Computed values

## moissanite-6H (SiC), P63mc configuration 1 prior to optimization
DFT-r2SCAN results
calculated band gap Eg: 2.40 eV
experiment: band gap = 2.86 eV (α (mainly 6H), 298 K)

## Zn3InAlO6 [R3m]
DFT-PBEsol results
calculated band gap Eg: 1.31 eV

## Ge2TeSe [R3m], -2% equibiaxial strain in (0001)
DFT-PBEsol results
remark: doubtful: the gap is so narrow that the bands may be crossed or inverted
calculated band gap Eg: 0.12 eV

## Au10SrBa [P6/mmm], -0.8% strain applied along the [0001] axis
PBEsol+D3(BJ) results
calculated band gap Eg: 0.00 eV

## wurtzite GaP, +2.4% strain along [11-20], no Poisson relaxation
PBE0@PBE results
calculated band gap Eg: 2.54 eV
experiment: GaP (P63mc): band gap = 2.19 eV (nanostructure, film, 10 K, photoluminescence excitation)

## Pd4SiGe [P-6m2], pressurized to 9 GPa
DFT-PBEsol results
calculated band gap Eg: 0.00 eV

## Hg2SSe [P-4m2]
PBEsol0 results
calculated band gap Eg: 0.00 eV

## MoWS3Se [P3m1], +2% equibiaxial strain in (0001), other strain components zero
PBE0@PBE results
calculated band gap Eg: 1.73 eV

## In3PSb2 [I4/mmm]
DFT-r2SCAN results
calculated band gap Eg: 0.00 eV

## In2Ga2Se3Te, sheet
GLLB-SC results
calculated band gap Eg: 1.99 eV

## BaCdC2O6 [R-3m]
HSE06@PBE results
calculated band gap Eg: 4.77 eV

## MoNb2ZrN4 [P2/m], -1.6% strain applied along the [010] axis
DFT-PBEsol results
calculated band gap Eg: 0.00 eV

## InAl5N6 [P31m], +1.5% equibiaxial strain in (0001)
DFT-HSE06 results
calculated band gap Eg: 3.95 eV

## chalcopyrite-type LiPN2, -1.5% equibiaxial strain in (001), other strain components zero
optB88-vdW results
calculated band gap Eg: 3.86 eV

## AlB4P5 [Cm]
HSE06@PBE results
calculated band gap Eg: 1.23 eV

## HfWS2Te2 [P-6m2], +1% equibiaxial strain in (0001), other strain components zero
DFT (LDA) results
calculated band gap Eg: 0.00 eV